GeO2 (space group C2/m) (-0.5% uniaxial strain along [001]) was studied in HSE, where its volume per atom equals 21.8 Å³/atom. Experiment gives unstrained GeO2 (P42/mnm) a volume of 9.20 Å³/atom (diffraction).
Within HSE, Mg3Zn3Se5Te (space group P3m1) is found to have a theoretical lowest direct band-gap energy E_dir of 1.726 eV.
AlBAs2 (space group R3m) was studied in GGA-PBEsol, where its second-order elastic constant C33 equals 226.0 GPa, its second-order elastic constant C44 equals 43.87 GPa, its Poisson's ratio (Hill) equals 0.245, its hardness (Vickers, empirical estimate) equals 8.480 GPa, its polycrystalline P-wave velocity equals 6.217 km s⁻¹ and its polycrystalline transverse sound velocity equals 3.613 km s⁻¹.
Within GGA-PBEsol, InGa6N3As4 (space group R3m) is found to have a density of states within about 0.4 eV of the Fermi energy of 0.087 states/eV per atom.